PET-OMat-S (machine-learned potential) gives Ba in Im-3m (-3% biaxial strain in the (001) plane) a volume of 62.2 Å³/atom. When unstrained Ba (Im-3m) is measured, the volume is 63.44 Å³/atom (300 K, diffraction). MS-PBEl gives gamma''-NbNi3 (+2% axial strain in the [001] direction) a volume of 12.1 Å³/atom. When unstrained NbNi3 (I4/mmm) is measured, the volume is 12.14 Å³/atom (diffraction). SCAN+rVV10 predicts that AsNO in Cc has a volume of 14.7 Å³/atom. SevenNet-0 (machine-learned potential) gives Pd5CdP in P4/mmm, #123 a volume of 16.0 Å³/atom. vdW-DF-cx predicts that wurtzite ZnS in P6_3mc, #186 (+1% equibiaxial strain in (10-10)) has a volume of 20.2 Å³/atom. In experiments on unstrained ZnS (P63mc), the volume is 19.81 Å³/atom (diffraction). DFT (PBEsol) predicts that CaLa2Cu in P4mm, #99 has a volume of 28.6 Å³/atom. r2SCAN meta-GGA gives VNi5 in F-43m a volume of 11.0 Å³/atom. DFT (PBEsol) gives Nb4AlC2P in P-6m2, #187 a volume of 13.9 Å³/atom. vdW-DF2 gives GeN in Pnnm, #58 a volume of 16.0 Å³/atom. rigid-ion Morse (force field) gives LiNbO3-type MgTiO3 in R3c (-1% uniaxial strain along [11-20]) a volume of 10.2 Å³/atom. When unstrained MgTiO3 (R-3) is measured, the volume is 10.25 Å³/atom (diffraction). HSEsol predicts that AgInSn2 in P4/mmm has a volume of 23.7 Å³/atom. PET-MAD-S 1.6+D3(BJ) (machine-learned potential) gives CsSnAlF6 in P1, #1 a volume of 17.1 Å³/atom. r2SCAN meta-GGA predicts that EuMn2Sb2 in P3m1, #156 has a volume of 27.2 Å³/atom. As measured, EuMn2Sb2 (P-3m1) has a volume of 27.71 Å³/atom (diffraction). PET-OMat-S (machine-learned potential) gives ordered Hf0.5Ti0.5SiO4 in I-4m2, #119 a volume of 10.5 Å³/atom. r2SCAN meta-GGA gives Nb3Co in Fm-3m, #225 a volume of 15.9 Å³/atom. DFT (PBEsol) predicts that Ag2ZnSnS4 in Pc has a volume of 22.3 Å³/atom. MACE-MPA-0 (machine-learned potential) gives LaCuS2 in Pmma, #51 a volume of 25.1 Å³/atom. Experimentally, LaCuS2 (P21/c) has a volume of 20.86 Å³/atom (diffraction). HISS+SOC gives Sc2Au3Zn in P-3m1, #164 a volume of 18.1 Å³/atom. r2SCAN meta-GGA gives InAuNiSn in P3m1 a volume of 19.5 Å³/atom. r2SCAN meta-GGA gives β-Mg2Si a volume of 21.1 Å³/atom. Experiment gives it a volume of 21.34 Å³/atom (diffraction). r2SCAN+rVV10 predicts that HfSeTe in P3m1, #156 has a volume of 28.0 Å³/atom. MACE-MPA-0 (machine-learned potential) gives B20 PtAl in P213 a volume of 14.7 Å³/atom. PBEsol+SOC gives Sr2GeTe2F2 in P-4m2, #115 a volume of 25.4 Å³/atom. r2SCAN meta-GGA gives AlGaP2 in Pmn21 a volume of 21.5 Å³/atom. r2SCAN meta-GGA gives BeZn2CdSeTe3 in Pm, #6 a volume of 27.1 Å³/atom. PET-MAD-S 1.6 (machine-learned potential) predicts that Na4SrP2 in R-3m, #166 has a volume of 23.8 Å³/atom. DFT (PBEsol) gives Ga2Al4P3Sb3 in P3m1 a volume of 24.5 Å³/atom. HSE06 hybrid DFT predicts that YPtAuAg in I-4m2, #119 (+1% axial strain in the [001] direction) has a volume of 18.8 Å³/atom. optB88-vdW predicts that tetragonal SrHfO3 in I4/mcm (-1.5% biaxial strain in the (110) plane) has a volume of 13.4 Å³/atom. HSE06 hybrid DFT gives GdGeO in C2/m a volume of 18.4 Å³/atom. HSE06 hybrid DFT gives LaNi2SbC in Cmcm, #63 a volume of 16.8 Å³/atom. PET-OMat-S (machine-learned potential) predicts that Cu2CdSnS2Te2 in Fmm2, #42 (at p = 1 GPa) has a volume of 25.6 Å³/atom.